According to DFT-r2SCAN, rhombohedral AlGaLa2O6 [R-3] has a volume per atom of 11.3 Å3/atom.

At the r2SCAN+rVV10 level, orthorhombic Ba3Pb2B3O9Cl [C2221] shows a volume per atom of 16.4 Å3/atom. Experiment gives it a volume of 16.68 Å³/atom (296 K, diffraction).

According to r2SCAN+rVV10, rhombohedral IrKS2 [R-3m] has a volume per atom of 19.6 Å3/atom.

At the r2SCANh level, Ba2Bi2O2Te3 [C2/m] shows a volume per atom of 30.7 Å3/atom.

According to r2SCAN+U, trigonal AlCo2Na3O6 [P-3m1] has a volume per atom of 9.3 Å3/atom.

According to DFT-HSE06, PN2H [P212121] has a volume per atom of 9.8 Å3/atom.

At the DFT-r2SCAN level, tetragonal Sn2AlNb5 [I4/mcm] shows a volume per atom of 18.5 Å3/atom.

At the DFT-r2SCAN level, orthorhombic TiAlCa2O5 [Ima2] shows a volume per atom of 12.2 Å3/atom.

According to DFT-r2SCAN, CaSn2O4 [Imma] has a volume per atom of 15.4 Å3/atom.

At the r2SCAN+rVV10 level, Y5AsSe4 [Immm] shows a volume per atom of 23.8 Å3/atom.

At the HSEsol level, monoclinic Zn2Si2AsP3 [C2] shows a volume per atom of 19.2 Å3/atom.

At the r2SCAN+rVV10 level, rhombohedral SnRh3Ba2 [R-3m] shows a volume per atom of 21.7 Å3/atom.